Simulation summary

| Compound | Symmetry | Case | Functional | Remark | Result | measured |
|---|---|---|---|---|---|---|
| Ta2Ru5B2P | P4/mbm | - | r2SCAN | - | modulus of rigidity (G) 157 GPa; elastic modulus 403 GPa; Poisson ratio 0.28; density ρ 12.3 g/cm^3; bulk modulus of elasticity 307 GPa; A_U 0.12 | - |
| RuPd7Pt4 | P-3m1 | 99Ru Mössbauer parameters | r2SCAN | - | Ru isomer shift relative to Ru metal -0.12 mm/s; Ru quadrupole interaction eQV_zz 0.20 mm/s; zz component of the Ru electric-field-gradient tensor in its principal axis system 2.58 ×10²¹ V/m²; Ru-site field-gradient asymmetry parameter 0.00 | - |
| CuTa2S4 | P3m1 | - | r²SCAN+rVV10 | - | L* (CIELAB colour) 65; CIELAB red-green coordinate a* 1; CIELAB b* 2; CIELAB chroma C* 2 | - |
| InPS4 | I-4 | - | HSE06 | - | calculated E_g (direct) 3.61 eV; calculated band gap including spin-orbit coupling 3.50 eV | band gap 3.44 eV |
| CoRh2Ir | I4/mmm | - | r2SCAN | - | occupation n_3d per Co atom 7.6; centroid of the occupied Co 3d PDOS (E_F = 0) -2.79 eV; occupation n_4d per Rh atom 8.2; centroid of the occupied Rh 4d PDOS (E_F = 0) -3.21 eV; occupation n_5d per Ir atom 7.9; centroid of the occupied Ir 5d PDOS (E_F = 0) -3.54 eV | - |
| Ba2ScBi2 | Ibam | - | r²SCAN+rVV10 | - | volume scaling exponent of the magnetic moment 1.05; bulk modulus of elasticity 31.8 GPa | - |
| AcAuGa6 | P4/mmm | - | r2SCAN | - | interband ε_2 at 3 eV 22; interband ε_2 at 5 eV 5.1 | - |
| Tl2NpCl6 | P21/c | - | r²SCAN+rVV10 | - | effective mass of electrons 13.00 m_0 | - |
| UHO | F-43m | - | r2SCAN | - | interband ε_2 at 3 eV 2.0; interband ε_2 at 5 eV 3.5 | - |
| LaGa3Ge | Cmcm | - | r2SCAN | elastically unstable | elastic stiffness constant C44 -30.5 GPa; elastic stiffness constant C55 -0.3 GPa; elastic stiffness constant C66 11.2 GPa | - |
| BaSrNi3 | P3m1 | - | r²SCAN+rVV10 | - | Ni–Ni nearest-neighbor distance 2.38 angstrom; closest Sr–Ni contact distance 2.73 angstrom; closest Ba–Ni contact distance 2.77 angstrom | - |
| Ba2GaGeTe5 | Cmc21 | - | r²SCAN+rVV10 | - | Bader partial charge averaged over Ba sites 1.38 e; Bader partial charge averaged over Ga sites 0.67 e; Bader partial charge averaged over Ge sites 0.48 e; Bader partial charge averaged over Te sites -0.78 e | - |
| SrMn(SeO4)2 | R-3 | - | r²SCAN+U | - | m_e* (∥ ab) 0.47 m_0; c-axis electron effective mass 0.56 m_0 | - |
| ZrTi2Zn | P4/mmm | - | r2SCAN | - | average Bader volume of Zr 18.5 Å^3; average Bader volume of Ti 15.1 Å^3; average Bader volume of Zn 22.2 Å^3 | - |
| CuOsF7 | Imma | - | r²SCAN+U | - | cell volume per atom 15.2 Å³/atom | - |
| Y8GaSb3Te4 | R-3m | - | r²SCAN+rVV10 | metallic, and in good metals electrons carry most of the heat | bulk-to-shear modulus ratio 1.61; longitudinal sound velocity 4.43 km s⁻¹; v_t 2.58 km s⁻¹; v_m 2.86 km s⁻¹; Debye characteristic temperature 277 K; minimal lattice thermal conductivity (k_min) 0.56 W/(m·K) | - |